Task: estimate the HSE06 result for lithium thallium cobalt chloride (LiTl2CoCl6) (Fm-3m).
Answer: calculated minimum direct band gap 2.37 eV

Task: estimate the r²SCAN result for SmSF (P4/nmm) (remark: 4f levels left out).
Answer: calculated minimum direct band gap 1.65 eV
In experiments on it, the band gap is 2.53 eV (optical absorption edge).

Task: estimate the HSE06+D3 result for ordered ScOI0.5Cl0.5 (Pmmn).
Answer: calculated minimum direct band gap 3.27 eV, crystallographic density Dx 3.95 g/cm3 and decomposition energy (negative if stable) 35 meV per atom

Q: What does HSE06+D3 give for ScHfO2Br2 (Pmm2)?
A: The calculated minimum direct band gap is 1.18 eV, the crystallographic density Dx is 5.86 g/cm3 and the decomposition energy (negative if stable) is 175 meV per atom.

Task: estimate the r²SCAN result for radium actinium gallium oxide (RaAcGaO4) (I4mm).
Answer: calculated minimum direct band gap 3.60 eV

Task: estimate the vdW-DF-cx result for SrSeCl (P21/c).
Answer: calculated minimum direct band gap 0.68 eV

Q: What does HSE06 give for CuAlTe2 (Cmmm)?
A: The calculated minimum direct band gap is 1.64 eV.
Experiment gives CuAlTe2 (I-42d) a band gap of 2.06 eV (approximate).

Task: estimate the HSE06 result for CsSbO3 (P-31c).
Answer: calculated minimum direct band gap 4.25 eV

Task: estimate the HSE06 result for perovskite CsCaH3.
Answer: calculated minimum direct band gap 4.30 eV

Q: What does HSE06 give for the Ba-Ca-Pb compound BaCaPb (Pnma)?
A: The calculated minimum direct band gap is 0.66 eV.

Task: estimate the HSE06 result for brownmillerite Ba2In2O5.
Answer: calculated minimum direct band gap 2.19 eV
Experiment gives Ba2In2O5 (Ima2) an optical gap of 2.94 eV (at an unstated temperature, by diffuse reflectance spectroscopy, on a polycrystal).

Task: estimate the r²SCAN result for glaserite K1.5Na0.5SO4.
Answer: calculated minimum direct band gap 6.47 eV

Q: What does r²SCAN+rVV10 give for RuAsTe (P21/c)?
A: The calculated minimum direct band gap is 1.39 eV.

Task: estimate the HSE06 result for ordered BSe0.5S0.5 (R-3m).
Answer: calculated minimum direct band gap 3.66 eV

Q: What does HSE06 give for indium aluminum sulfide (InAlS3) (Cmc21)?
A: The calculated minimum direct band gap is 3.18 eV, the crystallographic density Dx is 3.25 g/cm3 and the decomposition energy (negative if stable) is 13 meV per atom.

Task: estimate the HSE06 result for CdPbAs4P10 (Pnma).
Answer: calculated minimum direct band gap 2.05 eV